Calculated properties

formula  symmetry  system  theory  remark  result  experiment
VWN2  P-6m2  -  DFT (PBEsol)  -  volume 9.3 Å³ per atom  -
trigonal ordered HgS0.5Se0.5  P3m1  -2.25% biaxial strain in the (0001) plane  r2SCAN+rVV10  -  energy relative to the unstrained cell 7.069 meV/atom; mean in-plane stress, positive in tension -1.810 GPa  -
cubic Al2CoO4  Fd-3m  -  DFT (PBE)  -  largest spin moment on one atom 2.534 μB  ordered moment = 2.4 μB (spinel, powder, for Co, 1.6 K, zero-field 59Co NMR with measured hyperfine coupling)
monoclinic Sn4SSeTe2  P2/m  -  PET-OMat-S (machine-learned potential)  without LO-TO splitting  highest zone-center phonon frequency 142 cm⁻¹  -
monoclinic ordered AgCl0.8Br0.2  C2/m  -1.5% biaxial strain in the (001) plane  DFT (PBEsol)  -  longest distance from Br to its first shell of neighbours 2.801 Å; strain normal to the (001) plane 2.313 %  -
tetragonal VSiO4  I4_1md  -  MACE-MPA-0 (machine-learned potential)  -  elastic constant C44 139.5 GPa; Poisson's ratio (Hill average) 0.278; longitudinal speed of sound in a polycrystal 9.841 km/s; transverse speed of sound in a polycrystal 5.454 km/s; elastic Debye temperature 865.2 K  -
hexagonal TaN  P6_3mc  -  DFT (PBEsol)  -  elastic constant C13 219.7 GPa; elastic constant C33 555.8 GPa; elastic constant C44 52.41 GPa; Poisson's ratio (Hill average) 0.377; longitudinal speed of sound in a polycrystal 5.323 km/s; transverse speed of sound in a polycrystal 2.364 km/s  -
orthorhombic Ti3Sr2BaO9  Cmmm  -  DFT (PBEsol)  -  formation energy -3.22 eV per atom  -
trigonal SnW2TaSe3S5  P3m1  -  PBE+D3(BJ)  -  volume 19.8 Å³ per atom  -
rhombohedral KNaClI  R3m  at 2 GPa  DFT (PBE)  -  lowest optical phonon at the zone centre (negative if imaginary) 82.70 cm⁻¹; mean electronic relative permittivity 2.917  -
Mn2PBiS6  -  free-standing 2D crystal  hybrid DFT (HSE06)  -  net magnetic moment 0.80 μB per atom  -
hexagonal ordered Hf0.375Zr0.625N  P-6m2  P-6m2 order with 12% unlike pairs  DFT-LDA  -  formation energy -2.16 eV per atom  -
trigonal Ti3NaSe6  P-3m1  -  DFT-LDA  -  formation energy -1.24 eV per atom  -
TiNbRu2  P4/mmm  -  DFT (PBEsol)  -  bulk modulus 246 GPa  -
trigonal GaInCu2O4  P-3m1  -1.2% uniaxial strain along [1-100]  DFT (PBEsol)  -  volume 12.2 Å³ per atom  -
monoclinic Ga2InP3  Cm  -  DFT (PBEsol)  -  volume 21.8 Å³ per atom  -